How well do first-principles methods describe vacancy-ordered double perovskite Cs2TeBr6?

### Band gap
| source | value | notes |
|---|---|---|
| PBE | 2.16 eV | calculated |
| LAK, on the r²SCAN+rVV10 structure | 2.15 eV | calculated |
| r2SCAN | 2.25 eV | calculated |
| PBE0 | 3.45 eV | calculated |
| GLLB-SC, on the r²SCAN+rVV10 structure | 3.13 eV | calculated |
| r²SCAN-L | 2.08 eV | calculated |
| SCAN | 2.14 eV | calculated |
| PBEsol+SOC | 1.90 eV | calculated |
| PBEsol with ACBN0's U's, on the r²SCAN+rVV10 structure | 2.41 eV | calculated |
| HSE06 | 2.63 eV | calculated |
| PBEsol | 1.91 eV | calculated |
| LAK | 2.15 eV | calculated |
| DD-PBE0 | 3.43 eV | calculated |
| LDA | 1.66 eV | calculated |
| measured | 2.68 eV | optical gap, powder, UV-visible absorption |
| measured | 1.9 eV | optical gap, powder, absorption edge |
| measured | 2.2 eV | optical gap, optical |